Computed values

r²SCAN run on wulfenite (lead(II) molybdate) in I4₁/a finished: volume = 15 Å³ per atom; vs experiment: volume = 14.88 Å³/atom (diffraction)
r²SCAN run on (110)-oriented Ti₄Rh₅Al surface in P4/mmm, 8.2 Å film finished: surface energy = 2.1 J/m^2
PBEsol run on FePd₂O₆, neutral Fe vacancy in a sheet, 36-atom cell, from the pure elements finished: formation enthalpy = 6.7 eV
HSE06 run on layered lithium niobite, Au substitutional on Nb, 1 in 8 finished: calculated highest occupied to lowest unoccupied eigenvalue gap = 0.643 eV, total spin moment per cell = 2 μB, maximum site-projected spin moment = 0.337 μB
MACE-MPA-0 (machine-learned potential) run on Cr₃C₂ (trichromium dicarbide) in R-3c (remark: without LO-TO splitting) finished: highest-frequency Γ mode without LO–TO splitting = 585 cm⁻¹
HSE06 run on NbV₅Ni₂ in P-4m2 finished: density of states N(E) averaged over approximately EF ± 0.4 eV = 0.812 states/eV per atom, energy of mixing ΔE_mix (reference states: V₃Ni and Nb₃Ni, both in space group Pm-3n) = 34.57 meV per atom
r²SCAN run on HfCo₂Al₅ in I4/mmm finished: lattice parameter a = 3.936 Å, lattice parameter c = 14.57 Å, theoretical density = 6.343 g/cm3, mean nearest-neighbour distance = 2.479 Å, minimum distance between any two atoms = 2.378 Å
AM05 run on (11-20)-oriented CoPdNi₄ surface in P3m1, 3.8 Å film finished: density of states N(E) averaged over approximately EF ± 0.2 eV = 1.685 states/eV per atom, DOS spin polarization near EF = -79.79 %, maximum site-projected spin moment = 1.981 μB